DFT results

At the DFT-PBEsol level, K$_2$TeOF$_4$ (Cmcm, no. 63) (under 3 GPa pressure) shows a volume of 15.9 Å³ per atom. In the lab, K2TeOF4 (Cmcm) at ambient pressure shows a volume of 17.95 Å³/atom (diffraction).
At the PET-OMat-S (machine-learned potential) level, ordered YSc$_{2.5}$Ga$_{0.5}$N$_4$ (P4/mmm, no. 123) shows a volume of 12.2 Å³ per atom.
According to PBE+rVV10L, ordered W$_{0.25}$Mo$_{0.75}$Te$_2$ (Pm, no. 6) ((001) in-plane biaxial strain of +2%) has a volume of 26.0 Å³ per atom.
According to DFT-PBE, ZnSiS$_3$ (R3c, no. 161) has a volume of 17.3 Å³ per atom.